Computed values

Within LAK, CuYS2 [P-4m2] is found to have a median optical transition energy of 5.506 eV.

Within rMGGAC, RbReF6 [R-3m] (remark: doubtful: the average over energy may be far from the value at the Fermi level itself, and can even change the other way) is found to have a mean density of states in a window of roughly ±0.2 eV centred on EF of 0.679 states/eV per atom.

Within HSE06+D3, C4H4FN3O [P21/c] (at 4 GPa) is found to have a length of lattice vector a of 3.543 angstrom, a b lattice parameter of 9.240 angstrom, a lattice constant c of 13.14 angstrom, a density ρ of 2.052 g/cc, a ⟨dNN⟩ of 1.164 angstrom and a shortest center-to-vertex distance in the C coordination polyhedron of 1.076 angstrom. Experiment gives C4H4FN3O (P21/c) a = 4.063 Å (single crystal, 150 K, single-crystal X-ray diffraction, on the paper's own axes).

Within PBEsol+DMFT, Co3Si [No. 225] is found to have a largest local d moment surviving at long times in the paramagnet of 1.625 μB, a largest instantaneous d-shell magnetic moment of 1.857 μB and a m*/m_band of 5.150.

Within HSE06, WY2 [No. 139] (remark: without LO-TO splitting) is found to have an ω_max(Γ) of 184 cm^-1.

ZnSn2MgO4 [No. 25] was studied in HSE06, where its calculated direct gap Eg,dir equals 0.537 eV.

Al7N2P3As2 [R3m] was studied in HLE16 (remark: doubtful: the gap is so narrow that the bands may be inverted), where its electron band mass equals 0.19 m0.

Within SevenNet-l3i5 (machine-learned potential), CdNa2Br4 [No. 65] (uniaxially strained by -0.75% along [001]) is found to have an energy difference ΔE with respect to the unstrained lattice of 0.145 meV per atom and a uniaxial stress σ (positive in tension) of -0.201 GPa.